- potassium erbium telluride (KErTe$_2$) [#166]: r²SCAN G-modulus 20 GPa, modulus of elasticity 50 GPa
- palladium sulfide (Pd$_3$S$_4$) [#166]: vdW-DF-cx net magnetization 0.0 μB/atom
- vanadium gallium carbide (V$_8$GaC$_4$) [#12]: r²SCAN G-modulus 88 GPa, modulus of elasticity 233 GPa
- Sc$_5$GeTe$_5$ [#12], (101) facet: r2SCAN+rVV10 specific surface energy 0.6 J m⁻²
- MgAu$_2$(SO$_4$)$_4$ [#43]: HSE06 computed min. direct gap 3.73 eV, computed band gap with SOC 3.79 eV, density ρ 4.14 g/cc, energy relative to the most stable decomposition products -1 meV per atom
- LuYO2(O2) [Cm]: HSE06 computed min. direct gap 5.93 eV, computed band gap with SOC 5.82 eV
- Zr-Mn-Fe compound Zr$_2$MnFe$_3$ [#166]: r2SCAN, harmonic softest optical mode frequency at the Γ point (r2SCAN, negative for an unstable mode) 158 cm-1, maximum Γ-point phonon frequency ω$_{max}$ (r²SCAN, no non-analytic term correction) 324 cm-1, DFT (r2SCAN) frequency of the lowest-lying period-doubling lattice mode (imaginary taken as negative) 105 cm-1, softest unstable phonon frequency calculated with the r2SCAN functional (negative, or 0 if there is none) 0 cm-1, ω$_{max}$ (r2SCAN) 324 cm-1, ⟨ω$_{ph}$⟩ (r2SCAN) 196 cm-1
- LaAsP$_4$ [#11]: r2SCAN+rVV10 density ρ 4.12 g/cc, energy relative to the most stable decomposition products 9 meV per atom, cohesive energy per atom 4.25 eV per atom
- Y$_4$TeSe$_3$ [#194]: r²SCAN E$_f$ -1.9 eV per atom
- calcium tantalum oxide (CaTa$_4$O$_{11}$) [#182], Zr$_{Ta}$: derived from HSE06, and from the study of a defect (r2SCAN, against HSE06's band edges) distance from the dopant's acceptor transition level to the nearer of the VBM and CBM 1.32 eV
- Zr$_2$ON$_2$ [#12], C$_{i}$: the study of a defect (r2SCAN, against HSE06's band edges) mid-gap defect formation energy in the most favourable chemical-potential limit 1.97 eV, interstitial E$_f$ at E$_F$ = E$_g$/2 (elemental chemical potential) 1.97 eV
- Li-Ba-Zn compound Li$_2$Ba$_2$Zn$_{15}$ [#166]: r2SCAN+rVV10 G-modulus 33 GPa, modulus of elasticity 83 GPa
- Y2Te5O13 [P-1]: HSE06 computed band-gap energy 4.4 eV
- Cs2K2TeO5 [P42/mnm]: r2SCANh V/N 20 Å³/atom; vs lab value: volume = 20.13 Å³/atom (diffraction)
- cobalt nickel silicide (Co$_7$NiSi$_{16}$) [#225], (111) facet, spin-unpolarized: r²SCAN specific surface energy 1.7 J m⁻²
- grattarolaite (Fe$_3$O$_3$(PO$_4$)) [#160]: HSE06 computed band-gap energy 3.9 eV
- Ni-diopside (CaNiSi$_2$O$_6$): r2SCAN+U+rVV10 V/N 11 Å³/atom; vs lab value: volume = 10.88 Å³/atom (diffraction)
- platinum silver silicide (Pt$_5$AgSi) [#123]: r²SCAN average energy of a set of vacancies 0.57 eV
- Zr-Ru-Al compound Zr$_2$RuAl$_3$ [#194]: r²SCAN G-modulus 93 GPa, modulus of elasticity 230 GPa
- copper mercury gallium sulfide (CuHg$_2$GaS$_4$) [#31]: r²SCAN V/N 22 Å³/atom
- titanium tantalum nitride (Ti$_7$TaN$_8$) [#225], V$_{N}$ (q = 0), in the nitrogen-rich limit: GGA-PBEsol energy of formation 2.6 eV
- scandium zirconium nitride (Sc$_5$Zr$_4$N$_{10}$) [#12], (010) facet: the study of adsorption in BEEF-vdW (on RPBE's structures) σ$_{BEEF}$-vdW(ΔE$_{ads}$(O)) 0.42 eV
- indium aluminum nitride (InAlN$_2$) [#156], (11$\bar{2}$0) facet: r²SCAN ionization potential 5.3 eV
- SiSe$_2$ (silicon(IV) selenide) [#14]: an optimally tuned hybrid (PBE-based, with a spin-orbit correction) computed lowest direct band gap minus fundamental band gap from the optimally tuned hybrid 0.17 eV